DFT results

delta-NTa (Fm3̄m, #225) by r²SCAN -> computed band gap E_g 0.0 eV; vs measured: band gap 0 eV (NaCl type, a metal, no gap)
Cu10Mn2S7 (Cc) by HSE -> computed band gap E_g 2.0 eV
BiNbO4 (C2/c) by DD-r2SCANH with spin-orbit coupling -> computed band gap E_g 3.7 eV; vs measured: BiNbO4 (Pnna): band gap 3.08 eV (powder, diffuse reflectance)
O₁₂Ru₂Y₅ (C2/m, #12) by HSE -> computed band gap E_g 2.2 eV
AsO₃Y (Pna2₁, #33) by r2SCAN+rVV10 -> computed band gap E_g 3.3 eV
BAsO3 (Pna21) by HSE -> computed band gap E_g 6.3 eV
BaMgO₇Te₂ (Ama2, #40) by r2SCAN+rVV10 -> computed band gap E_g 2.8 eV
Fe₂Ga₃N₅ (Cmc2₁, #36) by r²SCAN -> computed band gap E_g 1.9 eV
B₆NaSi (Cmce, #64) by HSE -> computed band gap E_g 2.9 eV
I₃Li₆SeTaTe₃ (R3, #146) by HSE -> computed band gap E_g 2.8 eV
Ac₂AlO₆Sc (C2/m, #12) by HSE -> computed band gap E_g 5.6 eV
CuHfRbS₃ (Cmcm, #63) by HSE -> computed band gap E_g 1.7 eV; vs measured: band gap 1.7 eV (powder, diffuse reflectance)
As₄Si₂₇ (I4̄3m, #217) by r2SCANh -> computed band gap E_g 1.1 eV
Ba7Cd2Zn4Hf4O21 (Cm) by DD-RSH-CAM with spin-orbit coupling -> computed band gap E_g 5.4 eV
GeSi11C12 (P-4m2) by HSE -> computed band gap E_g 2.1 eV
Ru2NbIn (Fm-3m) by HSE -> computed band gap E_g 0.1 eV
PbSn2Te3 (Cmc21) by HSE -> computed band gap E_g 0.7 eV
C₄NiTa₄ (I4/m, #87) by GGA-PBEsol -> computed band gap E_g 0.0 eV
Al₃As₄Tl (Pmn2₁, #31) by HSE -> computed band gap E_g 1.5 eV
IrPSe (P2₁3, #198) by r2SCAN+rVV10 -> computed band gap E_g 1.7 eV
Cd₄HgTe₅ (R3m, #160) by HSE06+D3 -> computed band gap E_g 1.1 eV; vs measured: Cd4HgTe5 (alloy, F-43m): band gap 1.05 eV (300 K, optical transmission)
Co₄CuNb₃Si₅Ti₂ (I4̄m2, #119) by r²SCAN -> computed band gap E_g 0.7 eV
HfO₄Ti (P1̄, #2) by HSE -> computed band gap E_g 4.9 eV; vs measured: HfO4Ti (orthorhombic, Pbcn): optical gap 3.42 eV (film, annealed, indirect allowed transition, XPS Hf:Ti 0.38:0.62, optical absorption)
ThTl₃ (Pm3̄m, #221) by r²SCAN -> computed band gap E_g 0.0 eV; vs measured: band gap 0 eV (a metal, no gap)
SnTe (Pnma, #62) by HSE -> computed band gap E_g 0.7 eV; vs measured: SnTe (rock-salt, Fm-3m): band gap 0.3 eV (0 K, direct)
Se₄SrTiTl₂ (P2₁2₁2, #18) by HSE -> computed band gap E_g 2.3 eV
O₂Te (P4̄2₁m, #113) by HSE06+D3 -> computed band gap E_g 3.8 eV; vs measured: O2Te (amorphous): optical gap 3.79 eV (bulk glass)
PtGeS (P213) by r²SCAN -> computed band gap E_g 1.2 eV
Ga₂InRu (P4₂/mnm, #136) by r2SCAN+rVV10 -> computed band gap E_g 0.0 eV
Mn₃O₈Ta (Cmmm, #65) by HSE -> computed band gap E_g 1.8 eV
Ca₂GeO₄ (Cmce, #64) by r²SCAN -> computed band gap E_g 4.1 eV
ZnGaAlSiN4 (I-4) by HSE -> computed band gap E_g 4.2 eV